La2Al2Se3S (Pm) by PBEsol => shear modulus (VRH average) 40.72 GPa, E_Hill 101.1 GPa, maximum zone-centre vibrational frequency of the computational cell 342.5 cm^-1, polycrystalline Poisson's ratio ν (Hill average) 0.241, longitudinal sound speed in the polycrystalline material 4.665 km s⁻¹, transverse acoustic velocity vT in polycrystalline form 2.726 km s⁻¹
MgVO2 (C2/m), +1% uniaxial strain along [100] by LC-ωPBE => mean atomic volume 9.7 Å^3/atom
CaScPt2Zn (I-4m2) by SevenNet-0 (machine-learned potential) => shear modulus (VRH average) 16.92 GPa, E_Hill 47.74 GPa, c11 88.18 GPa, c12 79.14 GPa, c13 86.10 GPa, c33 168.8 GPa
CsRbHOCl (P1), +0.75% biaxial strain in the (001) plane by GW (G₀W₀@HSE06) => theoretical Eg^dir 6.100 eV
ZnSnPAs (R3m) by PET-OMAD-S (machine-learned potential) (remark: without LO-TO splitting) => highest-frequency Γ mode without LO–TO splitting 323 cm^-1
Ga3AlP3Sb (R3m) by HISS => theoretical VBM–CBM gap 1.47 eV
SrSc2TiO6 (P-3m1) by PET-OMAD-S (machine-learned potential) (remark: without LO-TO splitting) => highest-frequency Γ mode without LO–TO splitting 796 cm^-1
FeCoNi2 (P4/mmm), -2% biaxial strain in the (001) plane by HISS (remark: doubtful: it relaxed to a cell whose proportions differ from the given one's by over 8%) => theoretical VBM–CBM gap 0.00 eV
β-nickel monoaluminide, [110] axis strained uniaxially by +2% by optB88-vdW => mean atomic volume 12.2 Å^3/atom; vs observed: unstrained NiAl (Pm-3m): volume 11.96 Å³/atom (diffraction)
Ag2ZrCl6 (R-3) by r2SCAN => mean atomic volume 25.4 Å^3/atom
La6SbAs2Te3 (C2/m) by HSE06 => density of electronic states g(E) within roughly 0.4 eV on either side of the Fermi level 0.352 states/eV per atom, maximum zone-centre vibrational frequency of the computational cell 165.8 cm^-1
Cd2Sn4Se5Te (P3m1) by PBEsol => theoretical VBM–CBM gap 0.00 eV
ScTeH (P-6m2) by PBE0 => lowest zone-center optical phonon frequency (negative if imaginary) 212.4 cm^-1
W2Ta2S7Se (P3m1) by TM (remark: doubtful: it includes the strain energy of another functional's geometry) => formation energy per atom -0.98 eV/atom
Be4CdTe5 (I-4m2), -0.8% uniaxial strain along [001] by HSE06 (remark: without LO-TO splitting) => highest-frequency Γ mode without LO–TO splitting 522 cm^-1
LaInO (P4/nmm) by rMS-RPBEl (remark: doubtful) => density of electronic states g(E) within roughly 0.2 eV on either side of the Fermi level 0.446 states/eV per atom
Ge3Si6C (Cm) by HISS => average electron effective mass 0.28 m_0
LiVOsSn (F-43m) by HSE06 => average electron effective mass 0.64 m_0
Mg2LaPd2 (I4/mmm) by HSE06 => mean atomic volume 21.7 Å^3/atom
Zr2Se3Te (P3m1) by HSE06+D3(BJ) => c33 64.10 GPa, c44 20.92 GPa, polycrystalline Poisson's ratio ν (Hill average) 0.200
PdTe5 (P2/m) by PBEsol => density of electronic states g(E) within roughly 0.4 eV on either side of the Fermi level 0.458 states/eV per atom
AgGaSTe (I212121) by HSE06 => theoretical Eg^dir 1.571 eV
Zn2PtAg (P4/mmm) by HSE06 => density of electronic states g(E) within roughly 0.2 eV on either side of the Fermi level 0.174 states/eV per atom
Si2SO3 (C2) by r2SCAN => maximum zone-centre vibrational frequency of the computational cell 1074 cm^-1, alloy formation enthalpy from the I-42d parent compounds SiS2 and SiO2 59.50 meV/atom